{"compound": "CdI2-type PtSe₂", "system": "two-dimensional (2D) nanosheet, 1 layer thick", "observed": "PtSe2 (1T, P-3m1): optical gap = 0.83 eV (few layers, 2 layers, 4.5 K, spectroscopic ellipsometry)", "method": "DFT (LDA)", "calculated band gap Eg [eV]": 1.3}
{"compound": "rhombohedral Co3 Ge1 Ni1 Si3", "space_group": "R3", "system": "Ga dopant on a Ge site (Ga(Ge)), 1 of 4 replaced", "method": "DFT (PBEsol)", "ΔE_sub [eV]": -0.5}
{"compound": "orthorhombic Ge2 Pb1 Si1(1 0 0) surface", "space_group": "Pmn2₁", "system": "8.4 Å slab", "method": "DFT (PBE)", "calculated direct gap Eg,dir [eV]": 0.334}
{"compound": "trigonal ordered HgS₀.₅Se₀.₅", "space_group": "P3m1", "method": "SevenNet-l3i5 (machine-learned potential)", "V/N [Å³ per atom]": 29}
{"compound": "bct Sn", "space_group": "I4/mmm", "observed": "Sn (I41/amd): transverse speed of sound = 1.67 km/s (polycrystal, 295 K); Sn (tetragonal, I41/amd): Poisson's ratio = 0.33 (298 K), Debye temperature = 195 K (approximate); Sn (white, I41/amd): longitudinal speed of sound = 3.3 km/s (298 K)", "method": "PET-OMAD-S (machine-learned potential)", "single-crystal elastic constant C44 [GPa]": 18.79, "isotropic Poisson ratio (VRH)": 0.428, "polycrystalline longitudinal elastic wave velocity vl [km/s]": 2.901, "speed of sound (shear waves, polycrystal) [km/s]": 1.028, "elastic Debye temperature θD [K]": 117.0}
{"compound": "C", "space_group": "Fd-3m", "system": "(111) surface, 16.4 Å film, hydrogen-capped", "method": "DFT (r2SCAN)", "excess energy per unit surface area vs. the bulk and free H₂ molecules [J/m²]": -0.954}
{"compound": "alpha-cristobalite GeO2", "space_group": "P41212", "observed": "a = 4.99, c = 7.06 Å (α-cristobalite type); GeO2 (tetragonal, P42/mnm): density = 6.3 g/cm³", "method": "DFT (PBE)", "crystallographic density Dx [g/cm³]": 3.664, "mean nearest-neighbour distance [Å]": 1.765, "a [Å]": 5.096, "c lattice constant [Å]": 7.305, "average bond length from Ge to its 4 closest atoms [Å]": 1.767}
{"compound": "orthorhombic Cd1 Mg3 S2 Se2", "space_group": "Cmm2", "method": "PET-OMat-S (machine-learned potential)", "bulk modulus B [GPa]": 49}
{"compound": "zinc-blende SiC", "observed": "shear modulus = 168 GPa (β, ZnS type), Young's modulus = 390 GPa (β, zincblende, approximate), Poisson's ratio = 0.2 (chemical vapour deposited), longitudinal speed of sound = 11.2 km/s (cubic); SiC (phase not stated): transverse speed of sound = 7220 m/s, or 7.22 km/s (ceramic, sintered plate, average of nine points, ultrasonic pulse-echo)", "method": "MEAM (force field)", "VRH shear modulus G [GPa]": 131.1, "Young's modulus E in the Hill approximation [GPa]": 330.6, "enthalpy of mixing ΔH_mix with respect to pure Fd3̄m silicon and Fd3̄m carbon [meV per atom]": -375.3, "isotropic Poisson ratio (VRH)": 0.261, "polycrystalline longitudinal elastic wave velocity vl [km/s]": 11.23, "speed of sound (shear waves, polycrystal) [km/s]": 6.387}
{"compound": "tetragonal yttrium vanadium oxide (YVO₄)", "space_group": "I4₁/amd", "system": "(1 1 0) face, 10.1 Å slab", "method": "DFT (PBEsol)", "E_surf [J/m²]": 0.8}
{"compound": "rhombohedral C1 N1 Nb2", "space_group": "R3̄m", "system": "neutral missing N atom (v(N)), calculated in a cell of 28 atoms", "method": "DFT (LDA)", "average outward displacement of the defect's nearest neighbors [Å]": 0.031, "maximum host-atom displacement [Å]": 0.067}
{"compound": "orthorhombic Br1 K2 P1 Pb1", "space_group": "Cmmm", "method": "DFT (PBE)", "remark": "doubtful: the k-mesh, or the interpolation on it, may be too coarse", "c lattice constant [Å]": 5.279, "crystallographic density Dx [g/cm³]": 3.580, "mean nearest-neighbour distance [Å]": 2.974}
{"compound": "cubic titanium hydride (TiH)", "space_group": "Fm3̄m", "system": "neutral H self-interstitial (Hᵢ), calculated in a cell of 54 atoms", "method": "rSCAN", "density of states within about 0.4 eV of the Fermi energy [states/eV per atom]": 0.723}
{"compound": "tetragonal lanthanum copper germanide (LaCu₂Ge₂)", "space_group": "I4/mmm", "system": "(1 0 0) face, 6.3 Å slab", "method": "DFT (PBE)", "electron work function [eV]": 3.7}
{"compound": "B2 MnPd", "method": "DFT (LDA)", "remark": "not the ground state; doubtful", "average band velocity magnitude at EF [10⁵ m/s]": 4.428}
{"compound": "monoclinic ordered Si₁.₅Ge₀.₅C(1 0 0) surface", "space_group": "C2", "system": "5.1 Å slab", "method": "DFT (LDA)", "remark": "doubtful", "electron work function [eV]": 5.2}
{"compound": "alpha-GeTe", "space_group": "R3m", "system": "neutral Ge-on-Te antisite, 32-atom cell, Te-rich", "method": "DFT (PBE)", "defect formation enthalpy ΔHf [eV]": 1.8}
{"compound": "SnSSe", "space_group": "Cm", "system": "sheet, 1 layer", "method": "PBE+D3(BJ)", "hole effective mass mh* harmonically averaged over directions [mₑ]": 0.429}
{"compound": "rhombohedral La₂CeIr₉ intermetallic", "space_group": "R3m", "method": "DFT (LDA)", "calculated band gap Eg [eV]": 0.0}
{"compound": "CaNiZnP2", "space_group": "I-4m2", "system": "(100) surface, 3.9 Å film", "method": "DFT (r2SCAN)", "density of states within about 0.2 eV of the Fermi energy [states/eV per atom]": 0.645}
{"compound": "orthorhombic scandium ruthenium carbide (Sc₃RuC₄)", "space_group": "Immm", "method": "DFT (r2SCAN)", "density of states within about 0.2 eV of the Fermi energy [states/eV per atom]": 0.322}
{"compound": "trigonal ordered Cd₀.₅Hg₀.₅Te(112̄0) surface", "space_group": "P3m1", "system": "4.5 Å slab", "method": "DFT (LDA)", "calculated band gap Eg [eV]": 1.9}
{"compound": "InBAlAs3", "space_group": "Imm2", "system": "(100) surface, 5.7 Å film", "method": "DFT (r2SCAN)", "E_surf [J/m²]": 0.7}
{"compound": "tetragonal Co1 Ge2 Pd1 Pt2 Si2", "space_group": "I4mm", "method": "DFT (PBEsol)", "formation energy from the elements [eV atom⁻¹]": -0.5}